First-principles data

LDA predicts that the hafnium molybdenum nitride Hf3MoN2 in Imm2 has a density of states within about 0.2 eV of the Fermi level of 0.518 states/eV per atom.
PBEsol predicts that LaPt2GeGa in Pmm2 (cell parameters taken from LaPt2GeSi) has a density of states within about 0.2 eV of the Fermi level of 0.538 states/eV per atom.
PW91 gives rock-salt VC in Fm-3m a density of states within about 0.2 eV of the Fermi level of 0.557 states/eV per atom and a mean Fermi velocity of 4.721 10⁵ m/s.
LDA gives a 2D sheet of ReSSe a density of states within about 0.2 eV of the Fermi level of 0.515 states/eV per atom and a mean in-plane Young's modulus of the sheet of 127.0 N/m.
revPBE gives Na2Al2SiSb in P4mm (cell parameters taken from Na2Al2SiGe) (remark: doubtful) a density of states within about 0.2 eV of the Fermi level of 0.299 states/eV per atom.
TPSS gives the tantalum tungsten zirconium silicide Ta2WZrSi4 in Pmm2 a density of states within about 0.2 eV of the Fermi level of 0.408 states/eV per atom.
PBEsol predicts that β-brass (CuZn) in Pm-3m has a density of states within about 0.2 eV of the Fermi level of 0.244 states/eV per atom, a shear modulus (Hill average) of 40.63 GPa, a Young's modulus (Hill average) of 111.3 GPa, an elastic constant C11 of 152.7 GPa, an elastic constant C12 of 137.3 GPa and an elastic constant C44 of 101.5 GPa. Measurements on it find a shear modulus of 36.9 GPa (298 K, Hill average of single-crystal elastic constants, ultrasonic), a C11 of 129.1 GPa (bcc, single crystal, ordered), a C12 of 109.7 GPa (bcc, single crystal, ordered) and a C44 of 82.4 GPa (experiment). Measurements on CuZn (bcc) find a Young's modulus of 98.067 GPa (polycrystal).
PBEsol predicts that Fe3PtPd intermetallic in P4mm has a density of states within about 0.2 eV of the Fermi level of 0.744 states/eV per atom, a spin polarisation near the Fermi level of -34.25 % and a largest spin moment on one atom of 2.909 μB.
PBEsol+U predicts that the holmium ruthenium germanide HoRu2Ge2 in I4/mmm has a density of states within about 0.2 eV of the Fermi level of 0.532 states/eV per atom, a spin polarisation near the Fermi level of -0.80 % and a largest spin moment on one atom of 3.985 μB. When it is measured, the ordered moment is 6.6 μB (for Ho).
AM05 predicts that Ag2In2Sn in Cm (remark: doubtful: the k-mesh, or the interpolation on it, may be too coarse) has a density of states within about 0.2 eV of the Fermi level of 0.369 states/eV per atom.
PW91 predicts that Cd3In in Immm (-0.8% uniaxial strain along [100]) has a density of states within about 0.2 eV of the Fermi level of 0.318 states/eV per atom and a mean Fermi velocity of 12.44 10⁵ m/s.
PBE gives the calcium zirconium nickel boride CaZrNi6B in P4mm (cell parameters taken from CaZrPt6B) a density of states within about 0.2 eV of the Fermi level of 0.489 states/eV per atom.
r2SCAN gives Ag2CuIn intermetallic in P3m1 (under 5 GPa) a density of states within about 0.2 eV of the Fermi level of 0.256 states/eV per atom.
PBEsol predicts that TiGa2 intermetallic in P6/mmm has a density of states within about 0.2 eV of the Fermi level of 0.833 states/eV per atom, a mean Fermi velocity of 2.768 10⁵ m/s, a spin polarisation near the Fermi level of 33.33 % and a largest spin moment on one atom of 0.310 μB.
PBE gives ordered NiGe0.5Si0.5 in Pmn2_1 (uniaxial strain ∥ [100]: -3.6%) a density of states within about 0.2 eV of the Fermi level of 0.336 states/eV per atom, an energy relative to the unstrained cell of 2.618 meV/atom and a uniaxial stress, positive in tension of -0.926 GPa.
PBEsol gives Cr2VAs2I2 in C2/m (-2% (001) biaxial strain) (remark: doubtful: the run may have ended in a false, metastable or unconverged electronic or spin state) a density of states within about 0.2 eV of the Fermi level of 0.653 states/eV per atom, a spin polarisation near the Fermi level of 40.44 % and a largest spin moment on one atom of 2.646 μB.